DFT results

Heusler SnCo$_2$Ti in No. 225 by BLYP => density of states within about 0.2 eV of the Fermi level 0.315 states/eV per atom, mean Fermi velocity 3.340 10⁵ m/s, spin polarisation near the Fermi level 83.12 %, largest spin moment on one atom 1.052 μB [lab value: ordered moment 1.03 μB (for Co, Moment per Co)]